We ran vdW-DF-cx on tantalum titanium niobium nitride (TaTiNbN₃) (No. 107) (remark: doubtful: it includes the strain energy of another functional's geometry) and found that its ΔEf is -1.6 eV atom⁻¹.

When the Ta-W compound TaW₂ (No. 164) is calculated with LDA (remark: doubtful: it includes the strain energy of another functional's geometry), the ΔEf is -0.1 eV atom⁻¹.

When InBN2 (P-4m2) is calculated with MS2 (remark: doubtful: it includes the strain energy of another functional's geometry), the ΔEf is 0.0 eV atom⁻¹.

We ran LDA on strontium calcium cadmium phosphide (SrCaCd₄P₄) (No. 12) and found that its ΔEf is -0.6 eV atom⁻¹.

When LaCuAs2 (P4/nmm) is calculated with PET-OMAD-S (machine-learned potential), the ΔEf is -0.9 eV atom⁻¹.

We ran PBE on rock-salt boron monophosphide and found that its ΔEf is 0.6 eV atom⁻¹. As measured, BP (F-43m) has a formation enthalpy of -115.5 kJ/mol (298 K, fluorine combustion calorimetry).

When VPdSi (P4/nmm) is calculated with PW91 (remark: doubtful: it includes the strain energy of another functional's geometry), the ΔEf is -0.1 eV atom⁻¹.

We ran MACE-MPA-0 (machine-learned potential) on the Ti-Ag compound TiAg₃ (No. 123) and found that its ΔEf is 0.0 eV atom⁻¹.